Computed values

According to PBEsol, TiTaCN (space group R-3m) has a lowest optical phonon frequency at Γ (imaginary shown as negative) of 119.0 cm⁻¹, a ρab (phonon-limited, 300 K) of 16.36 μΩ·cm, a ρc (phonon-limited, 300 K) of 35.44 μΩ·cm, an electron-phonon interaction constant lambda of 0.601 and a conduction-electron mean free path at room temperature of 5.208 nm. According to evGW@r2SCAN, h-BN (shear strain of +4.5% between the [0001] and [11̄00] directions) has a calculated minimum vertical band gap of 7.112 eV. Experiment gives BN (hexagonal (h-BN), P63/mmc) a smallest direct gap of 6.4 eV (film, 300 K, photocurrent spectroscopy). At the EAM (force field) level, CoAuAg₂ (space group R3m, no. 160) shows a lowest optical phonon frequency at Γ (imaginary shown as negative) of 50.65 cm⁻¹. According to r2SCAN-L, Rh₂Ru (space group Immm, no. 71) has a near-Fermi-level density of states (DOS, window half-width ≈ 0.2 eV) of 0.985 states/eV per atom and an average vF of 4.730 10⁵ m/s. At the SCAN+rVV10 level, Ni₄ZnAs₃ (space group P6̄m2, no. 187) shows a near-Fermi-level density of states (DOS, window half-width ≈ 0.2 eV) of 0.582 states/eV per atom. At the HSE06 level, YSc₂InN₄ (space group Pmmm, no. 47) shows a calculated electronic band gap of 1.73 eV. According to HSE06, BaSrAuSb (space group F4̄3m, no. 216) has a calculated minimum vertical band gap of 1.364 eV, a hole effective mass mh* harmonically averaged over directions of 0.237 m0, an isotropic shear modulus μ (Hill approximation) of 20.08 GPa, a Young's modulus (Voigt–Reuss–Hill average) of 50.59 GPa, an elastic constant C11 of 74.22 GPa and an elastic constant C12 of 15.50 GPa. According to PBEsol, TaTi2Mo9 (space group Immm) has a formation energy per atom of -0.13 eV/atom. According to MEAM (force field), L12 TiCo₃ (space group Pm3̄m, no. 221) ((111) in-plane biaxial strain of -3.6%, no out-of-plane cell relaxation) has a lowest optical phonon frequency at Γ (imaginary shown as negative) of 185.4 cm⁻¹. According to HSE06, FrRbAg₂Te₂ (space group P3̄m1, no. 164) (shear strain of +2.25% between the [112̄0] and [11̄00] directions) (remark: without LO-TO splitting) has a highest phonon wavenumber at q = 0 (without LO–TO splitting) of 128 cm⁻¹. At the mBEEF level, zinc-blende BeS (space group F4̄3m, no. 216) (+2% isotropic strain within the (110) plane) shows a strain energy per atom of 7.723 meV atom⁻¹ and an average in-plane stress (σxx + σyy)/2 (tensile > 0) of 4.344 GPa. According to r2SCAN, WAlO₄ (space group C2/m, no. 12) (-1% isotropic strain within the (001) plane) (remark: without LO-TO splitting) has a highest phonon wavenumber at q = 0 (without LO–TO splitting) of 904 cm⁻¹. According to DD-r2SCANH, SiCN₂ (space group Pmn2₁, no. 31) ((001) in-plane biaxial strain of +3%, no out-of-plane cell relaxation) has a calculated minimum vertical band gap of 3.604 eV. At the HSE12s level, In₅Ga (space group C2/m, no. 12) shows a calculated electronic band gap of 0.00 eV. At the HSE06 level, Nb₃W₂ (space group I4/mmm, no. 139) shows a volume of 16.9 Å^3/atom. According to SOGGA11, Zr₅In (space group Cmmm, no. 65) has a formation energy per atom of -0.16 eV/atom.